Calculated properties

vdW-DF-cx predicts that TaSeCl [Pmn21] has a formation energy of -1.1 eV per atom.

r2SCAN meta-GGA predicts that Rb₂SrTaO₃F₃ [R3m, rhombohedral] has a formation energy of -3.2 eV per atom.

r2SCAN meta-GGA predicts that Ta₃Pd₅Te₂ [Amm2, orthorhombic] has a formation energy of -0.3 eV per atom.

r2SCAN meta-GGA predicts that Ta₆AuC₄Sb [Pmmn, orthorhombic] has a formation energy of -0.5 eV per atom.

r2SCAN+U+rVV10 predicts that Cu9O8(O2) [P21/c] has a formation energy of -0.7 eV per atom.

r2SCAN meta-GGA gives MoTeO₆ [R3̄, rhombohedral] a formation energy of -1.4 eV per atom.

r2SCAN meta-GGA gives Li₂CoN [P3̄m1, trigonal] a formation energy of -0.4 eV per atom.

r2SCAN meta-GGA gives Mg4Ta5C8 [Immm] a formation energy of -0.3 eV per atom.

r2SCAN meta-GGA gives Sc2Mo3O12 [P-421m] a formation energy of -2.6 eV per atom.

r2SCAN meta-GGA predicts that Ta₃TcS₆ [P6₃/mcm, hexagonal] (without spin polarization) has a formation energy of -0.9 eV per atom.

r2SCAN+U predicts that ZnMo2O4 [Pbcm] has a formation energy of -1.8 eV per atom.

HSE06 hybrid DFT gives Ca₉Sc₂O₁₂ [Cmcm, orthorhombic] a formation energy of -3.1 eV per atom.

r2SCAN+D4 predicts that ZrTe₂ [Fd3̄m, cubic] has a formation energy of -1.0 eV per atom. In the lab, ZrTe2 (P-3m1) shows a formation enthalpy of -294.1 kJ/mol (powder, 298.15 K, fluorine combustion calorimetry).

HSEsol gives YAgBr₂Cl₂ [Cmmm, orthorhombic] a formation energy of -1.7 eV per atom.

r2SCAN meta-GGA predicts that MnFe₃AuN₄ [Cm, monoclinic] has a formation energy of -0.1 eV per atom.

r2SCAN meta-GGA gives SrAcMgAsO6 [P42/mmc] a formation energy of -2.8 eV per atom.